Q: What does r2SCAN+D3(BJ) give for a 2D form of 4H-SnSe2 (number of layers: 3) (remark: doubtful)?
A: The ionization energy is 6.2 eV.

Task: estimate the GGA-PBE result for PtNiGeSi (Pmc21).
Answer: electronic density of states near the Fermi level (within about 0.2 eV) 0.240 states/eV per atom

Q: What does GGA-PBEsol give for the (100) surface of ZrNiGe2 (Pmn21) (3.9 Å film) (remark: doubtful: it includes the strain energy of another functional's geometry)?
A: The surface energy σ is 1.4 J/m2.

Task: estimate the r²SCAN result for a neutral Cd vacancy (V_Cd) in wurtzite CdSe (supercell of 36 atoms, under cadmium-rich conditions).
Answer: E_form 3.9 eV

Task: estimate the MACE-MPA-0 (machine-learned potential) result for Cu-site Pt (Pt_Cu) in L21 ScCu2In (substitution level 1/16).
Answer: substitutional energy -1.3 eV

Q: What does r²SCAN give for O-site N (N_O) in LaOH (P4/nmm) (substitution level 1/8) (remark: doubtful)?
A: The theoretical widest DOS gap near the Fermi level EF is 1.643 eV.

Q: What does r²SCAN give for the ZnHgSeTe(11-20) surface (R3m) (d_slab = 4.3 Å)?
A: The mean nearest-neighbour distance is 2.507 Å, the separation of the film's two opposite outermost atomic planes is 3.069 Å and the smallest interatomic separation is 2.375 Å.

Q: What does DFT-LDA give for a 2D form of La2C2IBr (remark: doubtful)?
A: The WF is 5.3 eV.

Q: What does rSCAN give for the TiSiN2O(010) surface (Cc) (d_slab = 11.6 Å)?
A: The theoretical band-gap energy is 2.1 eV.

Q: What does PW91 give for Ga substituting for Cd (site 3 of 6) in Cd2SSe (P3m1) (1 in 18) (remark: doubtful: the moment doesn't fit the electron count, so bands are partly filled on this k-mesh)?
A: The total spin moment ms of the cell is 0.555 μB and the largest single-site spin moment (m_max) is 0.088 μB.

Task: estimate the HSEsol result for the (11-20) surface of Hg2SSe (P3m1) (6.5 Å film).
Answer: theoretical minimum direct band gap 1.891 eV

Q: What does r²SCAN give for a neutral Fe vacancy (V_Fe) in rhombohedral BiFeO3 (R3c) (30-atom host supercell) (remark: doubtful: the moment doesn't fit the electron count, so bands are partly filled on this k-mesh)?
A: The total spin moment ms of the cell is 1.357 μB and the largest single-site spin moment (m_max) is 3.973 μB.

Q: What does PET-OMAD-S+D3(BJ) (machine-learned potential) give for ordered In0.25Ga0.75Se (P21/m)?
A: The G_VRH is 20.65 GPa, the modulus of elasticity (Hill average) is 52.33 GPa and the ν_VRH is 0.267.

Task: estimate the GGA-PBEsol result for La3YO6 (P3m1).
Answer: lattice parameter a 3.844 Å and unit-cell parameter c 11.94 Å

When bulk CdMnTe2 (alloy, F-43m) is measured, the band gap is 2.1 eV (293 K, optical absorption edge).
Q: What does GGA-PBE give for the CdMnTe2(11-20) surface (R3m) (d_slab = 6.9 Å) (remark: not the ground state)?
A: The theoretical band-gap energy is 0.3 eV.

Task: estimate the PW91 result for a 2D form of ZrAsBr (P3m1) (number of layers: 2).
Answer: electron band mass 1.40 m₀